DFT results

r²SCAN+U predicts that Ar$_{2}$LaMoF$_{6}$ in #225 has a largest local moment of 1.78 Bohr magnetons, a magnetization of 0.00 T and a ferromagnetic stabilization energy relative to the lowest competing magnetic order of -1 meV per magnetic atom.
DFT (r2SCAN) gives dicesium disulfide in #71 a calculated VBM–CBM gap of 2.0 eV.
DFT (r2SCAN) predicts that Na$_{2}$CuCoF$_{6}$ (sodium copper cobalt fluoride) in #14 has a magnetic moment of 0.0 μB per atom.
a study of an altermagnet's splitting in HSE06 (with r²SCAN's k-mesh correction) gives CaMn$_{2}$Cu$_{3}$P$_{3}$ (calcium manganese copper phosphide) in #38 a HSE06 mean altermagnetic band splitting of 0.084 eV.
DFT (r2SCAN) predicts that the Sc-Hf-Re-Ir compound ScHfReIr$_{7}$ in #38 has a magnetic moment of 0.0 μB per atom.
DFT (r2SCAN) predicts that LaCo3 in P63/mmc has a largest local moment of 1.89 Bohr magnetons, a magnetization of 0.00 T, an absolute value of the spin polarization at E$_{F}$ of 0.0 % and a ferromagnetic stabilization energy relative to the lowest competing magnetic order of -17 meV per magnetic atom.
the Hubbard-I limit (on PBEsol, with multiplets scaled to measurement) gives the Sm-Ga compound SmGa in #63 an energy of the unoccupied 4f level above the Fermi level of 1.01 eV and a rare-earth valence (Hubbard-I) of 3.
r²SCAN+U+rVV10 predicts that SrCrO$_{2}$ (strontium chromium oxide) in #63 has a volume per atom of 15 Å³/atom.
hybrid DFT (HSE06) predicts that K2PdSb2 in Cmcm has a calculated VBM–CBM gap of 1.2 eV.
r²SCAN+rVV10 gives CsGaSe3 in P21/c a calculated VBM–CBM gap of 2.1 eV. In the lab, it shows a band gap of 2.17 eV (monoclinic, one-dimensional chains with diselenide units, powder, UV/vis diffuse reflectance).
DFT (r2SCAN) predicts that LuB$_{2}$C$_{2}$ in #55 has a volume per atom of 10 Å³/atom. Experimentally, LuB2C2 (P4/mbm) has a volume of 9.76 Å³/atom (diffraction).
DFT (r2SCAN) gives Pd2Tl in Pnma a volume per atom of 17 Å³/atom.
r²SCAN+U predicts that Fe$_{3}$CrO$_{6}$ (iron chromium oxide) in #8 has a heat of formation of -1.8 eV per atom.
DFT-PBE predicts that La$_{2}$Be$_{2}$I (lanthanum beryllium iodide) in #194 has a magnetic moment of 0.0 μB per atom.
HSE06, on the structure from r²SCAN+rVV10, of the electrons alone, at long wavelengths predicts that copper niobium sulfide in #23 has a n (HSE06) of 2.756 and a HSE06 birefringence of 0.389.
DFT (r2SCAN) gives magnesium acetylide in #136 a magnetic moment of 0.0 μB per atom.
DFT (r2SCAN) gives gallium iodate in #173 a calculated lowest direct bandgap of 4.01 eV. Experiment gives it an optical gap of 3.94 eV (at an unstated temperature, by optical measurement).
r²SCAN+rVV10 predicts that Ba$_{2}$PbSn$_{2}$S$_{5}$ (barium lead tin sulfide) in #2 has a D$_{calc}$ of 5.33 g/cm³ and an E$_{coh}$ of 4.33 eV per atom.
DFT (r2SCAN) gives BiMnRuO$_{6}$ (bismuth manganese ruthenium oxide) in #102 a largest local moment of 2.59 Bohr magnetons, a magnetization of 0.00 T and a ferromagnetic stabilization energy relative to the lowest competing magnetic order of -20.6 meV per magnetic atom.
r²SCAN+rVV10 predicts that Rb$_{7}$Ca$_{2}$Y$_{7}$Se$_{16}$ (rubidium calcium yttrium selenide) in #160 (remark: the crystal is unstable) has an energy to release solid Se of 4.02 eV per Se atom.
DFT (r2SCAN) predicts that Li$_{2}$IBr in #122 has a magnetic moment of 0.0 μB per atom.
DFT-PBE gives diphosphorus trioxide in #11 a heat of formation of -1.5 eV per atom. When P4O6 (monoclinic, P21/m) is measured, the formation enthalpy is -1640 kJ/mol (298 K).
r²SCAN+rVV10 predicts that Cs2P4S11 in C2 has a volume per atom of 26 Å³/atom.
PBE0 gives Li$_{2}$BeOF$_{2}$ in #160 a calculated VBM–CBM gap of 10.3 eV.